First-principles data

Calculations on ordered Ge0.5Si0.5O2 (space group #65) (+2% (001) biaxial strain) with PBEsol yield a lattice constant a of 6.183 Å, a lattice constant b of 6.251 Å, a lattice constant c of 2.755 Å, a density of 5.136 g/cm³, a mean distance to the nearest neighbour of 1.822 Å and a shortest distance from Si to its first shell of neighbours of 1.794 Å.
With LAK, we obtain for EuSnN2 (space group P3m1) a magnetic moment of 1.67 μB per atom.
Calculations on ordered Ta0.75Nb0.25C (space group #139) (-1.5% [100] uniaxial strain) with PBEsol yield a lattice constant c of 8.914 Å, a density of 13.10 g/cm³, a mean distance to the nearest neighbour of 2.187 Å, a shortest distance from Nb to its first shell of neighbours of 2.187 Å, a longest distance from Nb to its first shell of neighbours of 2.240 Å and a mean transverse strain of 0.186 %.
With PW91, we obtain for monoclinic sodium hydroxide (space group #11) (+2.25% (010) biaxial strain) an electron effective mass of 0.49 electron masses.
Calculations on Ti5C2N3 (space group #139) with PET-OMat-S (machine-learned potential) yield a lowest optical phonon at the zone centre (negative if imaginary) of 168.7 cm⁻¹.
When unstrained ZnPtF6 (R-3) is measured, the volume is 12.37 Å³/atom (diffraction). Calculations on ZnPtF6 (space group R-3) (+1% uniaxial strain along [11-20]) with vdW-DF-cx yield a volume of 12.4 Å³ per atom.
When unstrained Fe0.5Ni0.5 (alloy, Fm-3m) is measured, the saturation moment per atom is 1.56 μB (single crystal, 300 K, disordered, volume magnetization). With PBEsol, we obtain for NiFe (space group Pmmn) (+1% biaxial strain in the (001) plane) a magnetic moment of 1.57 μB per atom.
With PET-MAD-S 1.6 (machine-learned potential), we obtain for Zr4CdGeC2 (space group #187) a bulk modulus of 118 GPa.
Calculations on ordered Mg0.75Zn0.25O (space group #221) ([001]–[110] shear strain: +1.5%) with HSEsol yield a calculated band gap of 4.09 eV.
Calculations on Ti2SiGe (space group Pmmm) (+1.6% uniaxial strain along [100], other dimensions held) with PBE yield a density of states within about 0.2 eV of the Fermi level of 0.584 states/eV per atom.
Experiment gives Te2V2O9 (Fdd2) a = 6.794, b = 28.01, c = 7.218 Å (diffraction, on the paper's own axes). Calculations on Te2V2O9 (space group Fdd2) with PBE+U yield a lattice constant a of 6.978 Å, a lattice constant b of 28.98 Å and a lattice constant c of 7.244 Å.
With WC, we obtain for ordered GaTe0.5S0.5 (space group #166) a calculated band gap of 0.00 eV.
Calculations on RbAuSe (space group Cmcm) (+2.4% biaxial strain in the (100) plane) with PBEsol yield an electron effective mass of 0.40 electron masses.
With HSE06@PBE, we obtain for LiLu4AlSe8 (space group F-43m) (+2.4% biaxial strain in the (110) plane) a calculated band gap of 1.32 eV.
With PBEsol, we obtain for ordered Ta0.5Nb0.5VO5 (space group #75) a formation energy of -2.62 eV per atom.
With PBEsol, we obtain for InAlPSb (space group Pmm2) (+1.2% uniaxial strain along [001]) a volume of 27.1 Å³ per atom.
Calculations on FeIr6Co (space group P4/mmm) with PBE (remark: not the ground state; doubtful) yield a density of states within about 0.2 eV of the Fermi level of 1.203 states/eV per atom, a spin polarisation near the Fermi level of 5.87 % and a largest spin moment on one atom of 2.461 μB.
With PBEsol, we obtain for In2GeSiO7 (space group #8) a volume of 12.5 Å³ per atom.
Calculations on a 2D sheet of SnSb2Se2Te2 (uniaxial strain εxx = +1.6%, x ∥ shortest lattice vector) with rSCAN (remark: doubtful) yield an ionization energy of 4.73 eV.
Calculations on Al2NP (space group #160) (+0.75% (0001) biaxial strain) with PBE yield an energy relative to the unstrained cell of 1.194 meV/atom and a mean in-plane stress, positive in tension of 1.698 GPa.
Calculations on ordered Mg0.25Zn0.75O (space group #115) with PBEsol (remark: without LO-TO splitting) yield a highest zone-center phonon of 593 cm⁻¹.
Calculations on orthorhombic ZnGeN2 (space group Pna21) (-3% biaxial strain in the (001) plane) with PBEsol yield an electron effective mass of 0.19 electron masses.
With PET-MAD-S 1.6 (machine-learned potential), we obtain for CsGeI2Br (space group P4/mmm) a formation energy of -1.16 eV per atom.
Calculations on BaAl2SnO6 (space group P4/mmm) with MACE-MPA-0 (machine-learned potential) (remark: without LO-TO splitting) yield a highest zone-center phonon of 742 cm⁻¹.